| compound | symmetry | system | experimental value | functional | remark | result |
|---|---|---|---|---|---|---|
| molybdenum mononitride | Pnma | -1.6% uniaxial strain along [001] | unstrained MoN (P63mc): volume = 10.01 Å³/atom (diffraction) | PET-MAD-S 1.6 (machine-learned potential) | - | mean atomic volume 10 Å³/atom |
| CoNiFe6 | Cmmm | +6.75% shear strain between [010] and [100] | - | PET-OMat-S (machine-learned potential) | - | strain energy Es 19.03 meV/atom; shearing stress (τ) 7.986 GPa |
| Ba2AlBiO6 | Fm-3m | - | - | MS2 | doubtful: it includes the strain energy of another functional's geometry | enthalpy of formation -2.4 eV per atom |
| C8H24N6NiO4 | P-1 | - | - | mBEEF | doubtful | harmonic average of the effective mass of holes over crystal directions 3.878 mₑ |
| Ti2OF5 | Imm2 | - | - | PBEsol+U | - | magnetization M 0.1 Bohr magnetons per atom |
| TlRbLa2O4 | P-6m2 | - | - | DFT-PBEsol | - | bulk elastic modulus 75 GPa |
| Ba2LuRuO6 | Fm-3m | started as P-1 | ordered moment = 2.43 μB (powder, for Ru, 5 K, elastic neutron scattering) | DFT-r2SCAN | not the ground state | largest local spin magnetic moment μ_spin 2.037 μB; ΔE relative to Fm-3m -0.02 meV/atom |
| plutonium triiodide | - | freestanding sheet | - | PBEsol+SOC | - | magnetization M 1.2 Bohr magnetons per atom |
| ZnNbF6 | Fm-3m | -1.5% biaxial strain in the (001) plane | - | DFT-PBEsol | - | mean atomic volume 15 Å³/atom |
| PbCd2SnTe4 | Pmmm | - | - | DFT-r2SCAN | - | enthalpy of formation -0.4 eV per atom |
| PtPd4Zn5 | P4/mmm | - | - | DFT-r2SCAN | - | ρ 11.23 g/cm3; ⟨dNN⟩ 2.631 angstrom; lattice parameter a 3.092 angstrom; unit cell dimension c 14.66 angstrom; avg. NN distance at the Pt site (8 neighbors) 2.636 angstrom |
| silicon diselenide | I-42d | at 6 GPa | SiSe2 (Ibam) at ambient pressure: density = 3.65 g/cm³ | DFT-HSE06 | - | lattice parameter a 5.314 angstrom; unit cell dimension c 9.418 angstrom; ρ 4.647 g/cm3; ⟨dNN⟩ 2.256 angstrom; avg. NN distance at the Se site (2 neighbors) 2.256 angstrom |
| Hf4Cu3 | I4/mmm | - | - | DFT-PBEsol | - | calculated electronic band gap 0.0 eV |
| Sc5As4Te | Immm | - | - | PET-OMat-S (machine-learned potential) | - | bulk elastic modulus 80 GPa |
| B7Bi3As2Sb2 | R3m | - | - | PET-MAD-S 1.6 (machine-learned potential) | - | bulk elastic modulus 97 GPa |
| kesterite-type copper zinc germanium sulfide | - | -3% uniaxial strain along [110] | - | PET-OMat-S (machine-learned potential) | - | mean atomic volume 19 Å³/atom |